tetragonal Hf4N5Ti (I4/m, #87), (1 1 0) slab, 14.9 Å thick film by MS-B86bl (remark: doubtful: it includes the strain energy of another functional's geometry) => surface formation energy 2.2 J m⁻²
monoclinic Hf4N2TiZr (C2/m, #12) by r2SCAN meta-GGA => density of states within about 0.4 eV of the Fermi energy 0.544 states/eV per atom, energy relative to the composition-weighted average of Hf2TiN and Hf2ZrN in their Immm forms 19.33 meV/atom
Ag5Au6Sn, (010)-cut slab, ~9 Å thick ({11-20} of the parent hexagonal lattice), outermost Ag replaced by Li by DFT (PBEsol) => work function Φ 3.8 eV
trigonal CoNi2Pt2Si4 (P3m1, #156) by DFT (PBEsol) => B0 154 GPa
tetragonal Al4GeSnTe2 (I-4, #82) by HSE06 hybrid DFT => ΔEf -0.2 eV per atom
monoclinic Cd3Hg2S7Zn2 (Cm, #8), substitutional bismuth on the mercury site (Bi_Hg) (site 1 of 2), 1/6 substitution by r2SCAN+SOC => theoretical maximum gap around the Fermi energy 0.968 eV, theoretical energy gap between occupied and unoccupied states 0.000 eV
monoclinic Nb2Ni7 (C2/m, #12) by r2SCAN+rVV10 => average volume per atom 12 Å3/atom
orthorhombic lithium peroxide (LiO) (Pnma, #62), (1 1 0) slab, 7.9 Å thick film by HSE06 hybrid DFT => ⟨dNN⟩ 1.691 angstrom, geometric slab thickness excluding atomic radii 7.885 angstrom, minimum interatomic distance 1.475 angstrom
tetragonal CaNiRhSi2 (I-4m2, #119) by DFT (PBEsol) => ΔEf -0.8 eV per atom
monoclinic Ag2Au6Ga2Sb (Cm, #8) by MACE-MPA-0 (machine-learned potential) => ΔEf -0.1 eV per atom
monoclinic Nb2PtTe6 (C2/m, #12), substitutional zirconium on the niobium site (Zr_Nb), 1/10 substitution by r2SCAN+rVV10 => density of states within about 0.4 eV of the Fermi energy 0.299 states/eV per atom
Co2AuTe4 (I41/amd), Br substituting for Te, 1 in 16 by PET-MAD-S 1.6 (machine-learned potential) => substitution energy 0.2 eV
tetragonal Cu2HgO4 (I4_1/amd, #141), neutral mercury on the copper site (Hg_Cu), 28-site supercell by r2SCANh => theoretical maximum gap around the Fermi energy 1.022 eV, theoretical energy gap between occupied and unoccupied states 1.022 eV, total magnetization of the cell 1 μB, largest atomic spin magnetic moment 0.240 μB
hexagonal PRbZn (P6_3/mmc, #194), (11-20) slab, 6.1 Å thick film by optPBE-vdW (remark: doubtful: it includes the strain energy of another functional's geometry) => surface formation energy 0.5 J m⁻²
rhombohedral CoLa2Si (R3m, #160), (11-20) slab, 8.1 Å thick film by DFT (PBEsol) => density of states within about 0.2 eV of the Fermi energy 1.020 states/eV per atom
tetragonal NbPt2Ru (P4/mmm, #123), substitutional copper on the platinum site (Cu_Pt), 6.25% Cu substitution by DFT (PBEsol) => density of states within about 0.4 eV of the Fermi energy 0.547 states/eV per atom
trigonal Cu4Ge2Zr3 (P31m, #157), substitutional lithium on the copper site (Li_Cu) (9-fold site), 1/12 substitution by r2SCAN meta-GGA => substitution energy 0.7 eV
monoclinic Pt2Se3Te (P2/m, #10), substitutional bromine on the tellurium site (Br_Te), 1/4 substitution by MS-PBEl => density of states within about 0.4 eV of the Fermi energy 0.326 states/eV per atom
keatite (SiO2) (P43212), Pd substituting for Si (site 1 of 2), 1 in 12 by r2SCAN+rVV10 => substitution energy 10.8 eV
wurtzite zinc telluride by M08-SO => theoretical maximum gap around the Fermi energy 4.041 eV, theoretical energy gap between occupied and unoccupied states 4.041 eV; vs measured: ZnTe (P63mc): band gap 2.3 eV (nanostructure, micro-photoluminescence of single nanowires at room temperature)
tetragonal AlMn2Zn (P4/mmm, #123) by MACE-MPA-0 (machine-learned potential) => energy relative to the composition-weighted average of MnAl and MnZn in their P4/mmm forms -2.348 meV/atom
orthorhombic Co8NbTa3 (Imm2, #44) by DFT (PBEsol) => ρ 12.55 g cm⁻³, ⟨dNN⟩ 2.471 angstrom, a-axis lattice constant 4.699 angstrom, lattice parameter b 15.32 angstrom, c-axis length 8.139 angstrom, mean interatomic distance between tantalum and its 16 nearest neighbouring atoms 2.783 angstrom
orthorhombic FeIrPtV (Pmmm, #47) by PBEsol+DMFT => largest long-lived d-shell local moment in the paramagnetic state 1.275 μB, max. d-shell μ_inst 2.188 μB
tetragonal In2ScZr9 (P4/mmm, #123) by HSEsol => density of states within about 0.4 eV of the Fermi energy 0.839 states/eV per atom